Computed values

Formula	Symmetry	Functional	Result	experimental value
Cs2AgSbCl6 double perovskite	Fm-3m	HSE06	computed minimum direct band gap 3.26 eV	-
InGaSnO5	P2/m	HSE06	computed minimum direct band gap 3.26 eV; computed E_g (with SOC) 3.26 eV	-
B1 YN	-	r²SCANh	computed minimum direct band gap 1.56 eV; computed E_g (with SOC) 1.12 eV; crystallographic density D_x 5.84 g/cm³; E_hull (compound itself excluded from the hull) -343 meV/atom	smallest direct gap 1.45 eV (powder, optical absorption edge), band gap 1.5 eV, density 5.9 g/cm³ (cubic, theoretical (fully dense) density)
InNbO4	P2/c	r²SCAN+rVV10	computed minimum direct band gap 3.90 eV	-
InAsO3	R3m	HSE06	computed minimum direct band gap 4.97 eV	-
Ba2Sc2O5	Pbam	HSE06	computed minimum direct band gap 4.32 eV	-
orthorhombic ZnGeN2	Pna21	r2SCAN	computed minimum direct band gap 2.24 eV	band gap 3.4 eV (photoluminescence)
Sr2La2O5	Cmcm	HSE06	computed minimum direct band gap 4.58 eV	-
CsV3O8	P2_1/m	HSE06	computed minimum direct band gap 3.57 eV; computed E_g (with SOC) 3.45 eV	-
Ca2Zr7O16	R-3	HSE06	computed minimum direct band gap 5.62 eV; computed E_g (with SOC) 5.49 eV	-
CdZn4Te5	P3m1	HSE06	computed minimum direct band gap 1.81 eV	-
Sr2BeO3	C2/c	HSE06	computed minimum direct band gap 5.26 eV	-
CdInCrS4	Imma	HSE06	computed minimum direct band gap 2.52 eV	-
Ba4Sb4S11	Pnnm	HSE06	computed minimum direct band gap 2.18 eV; computed E_g (with SOC) 2.06 eV	-
Ba4SbCl5	Immm	HSE06	computed minimum direct band gap 1.93 eV; computed E_g (with SOC) 1.86 eV	-
Sc11Nb3O24	P1	HSE06	computed minimum direct band gap 4.84 eV; computed E_g (with SOC) 4.79 eV	-
Ge5Te6	C2/m	HSE06	computed minimum direct band gap 0.68 eV	-
orthorhombic GeS	Pnma	HSE06	computed minimum direct band gap 1.71 eV	smallest direct gap 1.6 eV (single crystal, room-temperature absorption)
Ba4OF6	P4_2/nmc	PBE0	computed minimum direct band gap 5.82 eV; crystallographic density D_x 4.76 g/cm³; E_hull (compound itself excluded from the hull) 13 meV/atom	-
NaGdMgWO6	P2_1	HSE06	computed minimum direct band gap 5.09 eV	-
ε-InSe	-	HSE06	computed minimum direct band gap 1.15 eV	band gap 1.31 eV (4 K, near-band-edge photoluminescence peak)
Ca4Sb2Te	I-42d	HSE06	computed minimum direct band gap 2.10 eV	-
GeSi7	P-43m	HSE06	computed minimum direct band gap 0.97 eV; computed E_g (with SOC) 0.94 eV	-
Mn3WO6	R3	r²SCAN+U	computed minimum direct band gap 2.23 eV; computed E_g (with SOC) 2.13 eV	-